Simulation summary

Experimentally, the (110) surface of Mo (Im-3m) has a work function of 4.95 eV ((110) face). When a (110)-oriented surface of Mo (molybdenum) (film thickness 6.7 Å) is calculated with LDA, the work function is 4.6 eV.

We ran PBE on Zr₂NbN₃ in P-3m1 and found that its DOS within ~0.4 eV of E_F is 0.372 states/eV per atom.

When As substituting for Te (site 4 of 4) in a sheet of WMoTe4 (6.25% As) is calculated with PBE, the DOS within ~0.4 eV of E_F is 0.305 states/eV per atom.

We ran PBEsol on a (010) film of CoFe (about 10 Å thick ({110} on the underlying cubic axes), with Cu for the outermost Fe) and found that its computed band-gap energy is 0.0 eV.

As measured, ZnTe (P63mc) has a band gap of 2.3 eV (nanostructure, micro-photoluminescence of single nanowires at room temperature). When wurtzite zinc telluride(10-10) (film thickness 11.1 Å) is calculated with HSE06@PBE, the computed minimum direct energy gap is 2.559 eV.

We ran r2SCAN on vacancy-ordered double perovskite rubidium hexachloropalladate(111) in Fm-3m (film thickness 11.4 Å) and found that its average distance from each atom to its closest neighbor is 2.580 angstrom, its height difference between the highest and lowest nuclei in the film is 8.443 angstrom and its minimum nearest-neighbour distance is 2.329 angstrom.

We ran LDA on the Zn_{Li} defect in LiZrSiP in P4/nmm (1 in every 8 substituted) and found that its DOS within ~0.4 eV of E_F is 0.215 states/eV per atom.

When a (100)-oriented surface of LaAlO₃ (lanthanum aluminate) in I4/mcm (film thickness 10.8 Å) is calculated with PBE, the electron affinity (EA) is 2.4 eV.

We ran PBE on Ba₂PbTi₃O₉ in P3m1 and found that its ρ is 6.449 g cm⁻³, its average distance from each atom to its closest neighbor is 2.035 angstrom, its lattice parameter along the a axis is 5.696 angstrom, its lattice constant c is 7.052 angstrom, its average distance from Ba to its 12 nearest neighbors is 2.864 angstrom and its average distance from Pb to its 12 nearest neighbors is 2.869 angstrom.

When the neutral V_{Pt} defect (12-fold site) in Pt₁₀AuAlP₂ in Pmmm (28-atom host supercell) is calculated with PW91 (remark: doubtful), the DOS within ~0.4 eV of E_F is 0.449 states/eV per atom.

We ran PBE on the (110) surface of HfNbCN in P4/mmm (4.5 Å film) and found that its surface energy σ is 1.5 J/m^2.

Experimentally, bulk NbN (Fm-3m) has a band gap of 0 eV (a metal, no gap). When a (110)-oriented surface of NbN (niobium nitride) in I4₁md (film thickness 4.1 Å) is calculated with PW91, the computed band-gap energy is 0.0 eV.

When CsNC in Amm2 is calculated with PBEsol, the atomic volume is 25 Å3/atom.

We ran r2SCAN on TaAl(010) in Cmmm (film thickness 6.3 Å) (remark: doubtful: it includes the strain energy of another functional's geometry) and found that its surface energy σ is 2.2 J/m^2.

We ran r2SCAN on the (100) surface of RbKS3 in Cmc21 (11.0 Å film) and found that its computed minimum direct energy gap is 1.751 eV.

When the (010) surface of SnSiO4 in Cmmm (13.0 Å film) is calculated with HSE06@PBE, the VBM depth below vacuum is 8.6 eV.

We ran PBEsol on La₄N₃H₂F in P2/m and found that its ρ is 6.141 g cm⁻³, its average distance from each atom to its closest neighbor is 2.433 angstrom, its lattice parameter along the a axis is 6.065 angstrom, its b is 3.959 angstrom, its lattice constant c is 6.970 angstrom and its cell angle beta (conventional cell) is 91.64 °.

When ordered Mg₀.₅Zn₀.₅O(11-20) in R-3m (film thickness 8.9 Å) is calculated with PBEsol+D3(BJ), the VBM depth below vacuum is 4.8 eV.

We ran PBE on a neutral Ge interstitial in diamond-cubic Ge in Fd-3m (32-atom cell, from the pure elements) (remark: doubtful: it includes the strain energy of another functional's geometry) and found that its formation energy is 3.9 eV.

When FeCo₂Pt(110) in Pmmm (film thickness 6.3 Å) is calculated with PBEsol, the surface energy σ is 2.2 J/m^2.

When a 2D slab of W₂MoS₄Se₂ in Cm (1 ML) is calculated with rev-vdW-DF2 (remark: doubtful: it includes the strain energy of another functional's geometry), the E_form is -0.8 eV/atom.

We ran r2SCAN on SrAlSnH(11-20) in P3m1 (film thickness 6.7 Å) and found that its VBM depth below vacuum is 4.1 eV.

In the lab, MoSi2 (I4/mmm) shows a work function of 4.73 eV. We ran PBE on β-molybdenum disilicide(0001) (film thickness 8.8 Å) and found that its work function is 4.2 eV.

When TiNbRu₂ in Fm-3m is calculated with LDA (remark: doubtful: it includes the strain energy of another functional's geometry), the E_form is -0.4 eV/atom.